First-principles data

At the HSE06 level, Au replacing Pt (Au_Pt) (next to 12 Pt) in Ru2Pt3 (R-3m) (site fraction 1/21) shows a density of electronic states g(E) within roughly 0.4 eV on either side of the Fermi level of 0.798 states/eV per atom.
At the AM05 level, Ta4Nb2C5 (C2/m) shows a density of electronic states g(E) within roughly 0.4 eV on either side of the Fermi level of 0.347 states/eV per atom.
At the AM05 level, neutral H at an interstitial site (H_i) in TiAl5 (Cmmm) (36 atoms/cell) shows a density of electronic states g(E) within roughly 0.4 eV on either side of the Fermi level of 0.570 states/eV per atom.
According to LDA, Ta4Mo5 (I4/mmm) has a density of electronic states g(E) within roughly 0.4 eV on either side of the Fermi level of 0.683 states/eV per atom.
According to OFR2, Ag25Ge2 (R-3m) (far pair) (remark: doubtful) has a density of electronic states g(E) within roughly 0.4 eV on either side of the Fermi level of 0.240 states/eV per atom.
According to r2SCAN+D3(BJ), a neutral Se-site vacancy (V_Se) (site 5 of 5) in NbW3S3Se5 (Cm) (24 atoms/cell) has a density of electronic states g(E) within roughly 0.4 eV on either side of the Fermi level of 0.172 states/eV per atom.
According to r2SCAN+rVV10, neutral N at an interstitial site (N_i) in CaPdIn5 (P4/mmm) (28 atoms/cell) has a density of electronic states g(E) within roughly 0.4 eV on either side of the Fermi level of 0.343 states/eV per atom.
According to LDA, a neutral Sc-site vacancy (V_Sc) (next to 2 C, 2 N and 2 O) in Sc4CNO2 (I4/mmm) (40 atoms/cell) has a density of electronic states g(E) within roughly 0.4 eV on either side of the Fermi level of 0.182 states/eV per atom.
According to HSE12s, Li replacing Ga (Li_Ga) in Cr2GaC MAX phase (P63/mmc) (site fraction 1/8) has a density of electronic states g(E) within roughly 0.4 eV on either side of the Fermi level of 0.250 states/eV per atom.
Measurements on Mn2Ga5 (P4/mbm) find an ordered moment of 1.777 μB (for Mn, neutron diffraction). At the PBEsol level, Mn2Ga5 (P4/mbm) shows a density of electronic states g(E) within roughly 0.4 eV on either side of the Fermi level of 0.450 states/eV per atom, a spin polarization around the Fermi energy of -21.48 % and a largest atomic spin magnetic moment of 2.153 μB.
At the HSE06 level, RhNiCu2Al4 (Amm2) shows a density of electronic states g(E) within roughly 0.4 eV on either side of the Fermi level of 0.251 states/eV per atom.
At the mBEEF level, Mo substituting for Hf (site 3 of 5) in Hf5ZrC3N3 (P3m1) (1 in 15) shows a density of electronic states g(E) within roughly 0.4 eV on either side of the Fermi level of 0.218 states/eV per atom.
At the HSE06 level, Cu replacing Rh (Cu_Rh) (site 3 of 3) in Ru5Rh3Pt2 (P3m1) (x_Cu = 8.33%) shows a density of electronic states g(E) within roughly 0.4 eV on either side of the Fermi level of 0.864 states/eV per atom.
At the r2SCAN+rVV10+SOC level, Ag replacing Zn (Ag_Zn) in Ba2Zn (I4/mmm) (site fraction 1/9) shows a density of electronic states g(E) within roughly 0.4 eV on either side of the Fermi level of 0.913 states/eV per atom.
According to r2SCAN, ZrW2CrN2 (P4mm) (remark: doubtful) has a density of electronic states g(E) within roughly 0.4 eV on either side of the Fermi level of 0.323 states/eV per atom.
At the SOGGA level, the neutral Sr self-interstitial (Sr_i) in Sr6AuN (C2/m) (32 atoms/cell) shows a density of electronic states g(E) within roughly 0.4 eV on either side of the Fermi level of 0.812 states/eV per atom.